DFT results

Calculations on Y2BiO2 (space group I4/mmm, tetragonal) (-1.2% biaxial strain in the (100) plane) with PBEsol yield a V/N of 19 Å³ per atom. With mBEEF, we obtain for BaSnTe2 (space group R-3m, rhombohedral) a V/N of 38 Å³ per atom. With r2SCAN, we obtain for cubic rhenium(VI) oxide (space group Pm-3m, cubic) (at 12 GPa) (remark: without LO-TO splitting) a highest-frequency Γ mode without LO–TO splitting of 789 cm⁻¹. With r2SCAN, we obtain for In2BAl2N5 (space group R3m) a heat of formation of -0.5 eV/atom. With r2SCAN, we obtain for indium(III) antimonide-I (+2% biaxial strain in the (001) plane) a V/N of 36 Å³ per atom. Experiment gives unstrained InSb (F-43m) a volume of 33.98 Å³/atom (diffraction). With HSE06, we obtain for BaBi2ZrO6 (space group R-3, rhombohedral) (at 1.5 GPa) a calculated band gap Eg of 3.8 eV. With PBEsol, we obtain for Y4ZrCu (space group P4/mmm) (on the lattice of Sc4ZrCu) a ρ0 × λ (∥ c) of 19.02 10⁻¹⁶ Ω m². Calculations on NaAgAl2S2Te2 (space group C2, monoclinic) with HSE06 yield a calculated band gap Eg of 2.8 eV. With r2SCAN, we obtain for AgCNS (space group R3m, rhombohedral) (+0.5% uniaxial strain along [1-100]) a lattice constant a of 4.261 Å, a lattice parameter c of 17.42 Å, a density of 3.031 g/cm3, a nearest-neighbor distance averaged over all atoms of 1.545 Å, a minimum first-shell distance around S of 1.655 Å and a maximum first-shell S–neighbour separation r_max of 1.655 Å. Experiment gives unstrained AgCNS (C2/c) a density of 3.746 g/cm³. Calculations on Mg2CdHg4S7 (space group R3m, rhombohedral) (+1.5% biaxial strain in the (0001) plane) with r2SCAN+D4+SOC yield a calculated minimum direct band gap of 0.484 eV. With AM05, we obtain for SnCN2 (space group P63/mmc, hexagonal) a D(E) averaged from about 0.2 eV below to about 0.2 eV above EF of 0.032 states/eV per atom. Calculations on Ba2SnPbO6 (space group C2/m, monoclinic) with r2SCAN yield a bulk modulus B0 of 135 GPa. Calculations on Hg5SSe4 (space group I-4m2, tetragonal) with SOGGA yield a V/N of 28 Å³ per atom. With r2SCAN+D3(BJ), we obtain for hexagonal Sb2Te (space group P-3m1, trigonal) (-0.8% uniaxial strain along [1-100]) a lattice constant a of 4.285 Å, a lattice parameter c of 17.84 Å, a density of 6.486 g/cm3, a nearest-neighbor distance averaged over all atoms of 2.972 Å, a minimum first-shell distance around Te of 2.994 Å and a maximum first-shell Te–neighbour separation r_max of 3.164 Å. Experimentally, unstrained Sb2Te (P-3m1) has a = 4.272, c = 17.633 Å. Calculations on ZrNi6Al (space group P4/mmm, tetragonal) (at 4 GPa) with r2SCAN yield a lattice constant a of 3.639 Å, a lattice parameter c of 7.026 Å, a density of 8.394 g/cm3, a nearest-neighbor distance averaged over all atoms of 2.483 Å, a minimum first-shell distance around Al of 2.453 Å and a maximum first-shell Al–neighbour separation r_max of 2.573 Å. Calculations on NaScBi2O6 (space group R3, rhombohedral) (+1.5% biaxial strain in the (0001) plane) with r2SCAN yield a strain along the (0001) plane normal of -1.550 %.